r²SCAN predicts that chalcopyrite copper gallium sulfide has an average volume per atom of 18.6 Å³/atom. As measured, it has a volume of 18.75 Å³/atom (diffraction). r2SCAN+rVV10 predicts that Nb4In2C3 (P-3m1) has an average volume per atom of 14.5 Å³/atom. r2SCAN+rVV10 predicts that NdSI (Pca21) has an average volume per atom of 30.4 Å³/atom. r2SCAN+rVV10 gives Ba3ZnGa (Cmcm, orthorhombic) an average volume per atom of 38.7 Å³/atom.